First-principles data

In experiments on InN (P63mc), the volume is 15.39 Å³/atom (diffraction). We ran DFT-PBE on rock-salt InN [Fm-3m] and found that its average volume per atom is 12.9 Å3/atom.
We ran HSE06@PBE on Zn$_{2}$SSe [P3m1, No. 156] (+2% (0001) biaxial strain) and found that its computed bandgap energy is 2.53 eV.
When MgSnO$_{2}$ [Imma, No. 74] (atomic ordering with Imm2 symmetry) is calculated with DFT-PBE, the average volume per atom is 18.1 Å3/atom.
We ran DFT-PBEsol on Ga3AsP2O12 [C2] (+1.6% biaxial strain in the (001) plane, other dimensions held) and found that its electron band mass is 0.60 mₑ.
As measured, MgTe (P63mc) has a volume of 33.00 Å³/atom (diffraction). When magnesium telluride [Fm$\bar{3}$m, No. 225] is calculated with WC, the average volume per atom is 25.9 Å3/atom.
When α-titanium [P6$_{3}$/mmc, No. 194] is calculated with DFT-PBE (remark: without LO-TO splitting), the highest Γ-point phonon frequency is 180 cm⁻¹.
When La2MoSbSe2 [P-4m2] is calculated with DFT-PBEsol, the density of states within about 0.2 eV of the Fermi energy is 0.841 states/eV per atom.
When Mg$_{2}$ZrGeO$_{6}$ [R3, No. 146] is calculated with SevenNet-0 (machine-learned potential), the average volume per atom is 11.0 Å3/atom.
When Hf$_{3}$W$_{3}$Ti$_{2}$C$_{4}$ [P3m1, No. 156] is calculated with SCAN, the density of states within about 0.4 eV of the Fermi energy is 0.674 states/eV per atom.
In experiments on unstrained FeCo (CuZn type, Pm-3m), the saturation moment per atom is 2.35 μB (0 K, ordered state). When FeCo [Pm-3m] (on the lattice of FePd) is calculated with rev-vdW-DF2, the magnetic moment is 2.37 μ_B/atom.
We ran DFT-PBEsol on InAlAsSb [Pmm2] and found that its bulk elastic modulus is 55 GPa.
When NbMoN$_{2}$ [P$\bar{6}$m2, No. 187] is calculated with MACE-MPA-0 (machine-learned potential), the average volume per atom is 10.4 Å3/atom.